Simulation summary

Within DFT-PBEsol, substitutional tellurium on the phosphorus site (Te_P) in tetragonal In2Ni8P [P4/mmm] (1 in every 4 substituted) is found to have a density of states within about 0.4 eV of the Fermi level of 0.842 states/eV per atom.
tetragonal Bi2SnY4 [I-42d] was studied in HSE12, where its density of states within about 0.4 eV of the Fermi level equals 0.777 states/eV per atom.
Within hybrid DFT (HSE06), tau-Al3Co20B6 is found to have a density of states within about 0.4 eV of the Fermi level of 0.322 states/eV per atom, a spin polarisation near the Fermi level of -43.74 % and a largest spin moment on one atom of 1.902 μB. In experiments on it, the ordered moment is 0.6 μB (for Co, thermomagnetic measurement).
triclinic SnZnPb2Se2Te2 [P-1] was studied in DFT (r2SCAN), where its density of states within about 0.4 eV of the Fermi level equals 0.129 states/eV per atom.
A neutral vacant cobalt site (Va_Co) (next to 11 Co and 1 Pt) in tetragonal PtCo8 [I4/mmm] (27-site supercell) was studied in DFT-PBEsol, where its density of states within about 0.4 eV of the Fermi level equals 1.121 states/eV per atom, its spin polarisation near the Fermi level equals -59.22 %, its net spin moment of the cell equals 39.95 μB and its largest spin moment on one atom equals 1.811 μB.
Within DFT (LDA), Sc6P2S3O [P-1] is found to have a density of states within about 0.4 eV of the Fermi level of 0.405 states/eV per atom.
Within AM05, substitutional tellurium on the phosphorus site (Te_P) (site 1 of 2) in rhombohedral B7N5P2 [R3m] (25% Te doping) is found to have a density of states within about 0.4 eV of the Fermi level of 0.085 states/eV per atom.
Within hybrid DFT (HSE06), V substituting for Ti (site 2 of 2) in gamma-Ti3O5 [C2/c] (1 in 12) is found to have a density of states within about 0.4 eV of the Fermi level of 0.041 states/eV per atom, a spin polarisation near the Fermi level of 9.78 %, a net spin moment of the cell of 1 μB and a largest spin moment on one atom of 2.091 μB.
A neutral vacant germanium site (Va_Ge) (site 2 of 9) in trigonal Ge9Si2C [P3m1] (48-site supercell) was studied in DFT (LDA), where its density of states within about 0.4 eV of the Fermi level equals 0.154 states/eV per atom.
Within DFT (LDA), substitutional sulfur on the tellurium site (S_Te) in trigonal AgNi2Te3 [P-3m1] (1 in every 18 substituted) is found to have a density of states within about 0.4 eV of the Fermi level of 0.415 states/eV per atom.
Substitutional magnesium on the copper site (Mg_Cu) in orthorhombic HgCu2GeS2Te2 [Fmm2] (1 in every 8 substituted) was studied in hybrid DFT (HSE06), where its density of states within about 0.4 eV of the Fermi level equals 0.120 states/eV per atom.
Within DFT (r2SCAN), a neutral vacant tellurium site (Va_Te) in tetragonal GaSc5Te4 [I4/m] (30-site supercell) is found to have a density of states within about 0.4 eV of the Fermi level of 0.531 states/eV per atom.
Within MGGAC, tetragonal ordered Zr0.5Ti0.5N [P4mm] is found to have a density of states within about 0.4 eV of the Fermi level of 0.391 states/eV per atom.
Within BEEF-vdW, Se substituting for Te (site 3 of 3) in Sc5GeTe5 [P-1] (1 in 15) is found to have a density of states within about 0.4 eV of the Fermi level of 0.331 states/eV per atom.
Substitutional osmium on the ruthenium site (Os_Ru) (site 2 of 3) in trigonal Ru3Sr6O14 [P3] (1 in every 6 substituted) was studied in BLYP (remark: not the ground state), where its density of states within about 0.4 eV of the Fermi level equals 0.335 states/eV per atom, its spin polarisation near the Fermi level equals -20.92 %, its net spin moment of the cell equals 11.95 μB and its largest spin moment on one atom equals 1.792 μB.
tetragonal InZrHf2C [P4/mmm] was studied in HSEsol, where its density of states within about 0.4 eV of the Fermi level equals 0.414 states/eV per atom.
Within DFT (r2SCAN), a neutral vacant indium site (Va_In) (14-fold site) in trigonal In3Pd4Mg2 [P-3m1] (36-site supercell) is found to have a density of states within about 0.4 eV of the Fermi level of 0.352 states/eV per atom.
Substitutional lithium on the zinc site (Li_Zn) in tetragonal Zn4CuIr3 [I4/mmm] (12.5% Li doping) was studied in DFT (r2SCAN), where its density of states within about 0.4 eV of the Fermi level equals 0.464 states/eV per atom.
triclinic CdZnZr4O [P-1] was studied in DFT (r2SCAN), where its density of states within about 0.4 eV of the Fermi level equals 0.733 states/eV per atom and its energy of mixing from Zr4Zn2O and Zr4Cd2O in the C2/m structure equals 18.44 meV/atom.
Within DFT-PBEsol, a neutral Ti-on-Ta antisite (next to 1 Ti and 7 W) in TiTa6W5 [Immm] (24-atom cell) is found to have a density of states within about 0.4 eV of the Fermi level of 0.963 states/eV per atom.
A neutral vacant gallium site (Va_Ga) (site 2 of 5) in tetragonal Ga12TiY3 [P4/mmm] (32-site supercell) was studied in HISS, where its density of states within about 0.4 eV of the Fermi level equals 0.306 states/eV per atom.
AuCu5Sn3Bi3 [P3m1] was studied in OFR2, where its density of states within about 0.4 eV of the Fermi level equals 0.399 states/eV per atom.
Within DFT (r2SCAN), In substituting for Hf (next to 3 Se and 3 Te) in Hf2SnSe4Te2 [P3m1] (1 in 8) is found to have a density of states within about 0.4 eV of the Fermi level of 0.182 states/eV per atom.
A neutral vacant gallium site (Va_Ga) in orthorhombic Ga2BaGe2 [Cmcm] (30-site supercell) was studied in DFT-PBEsol, where its density of states within about 0.4 eV of the Fermi level equals 0.291 states/eV per atom.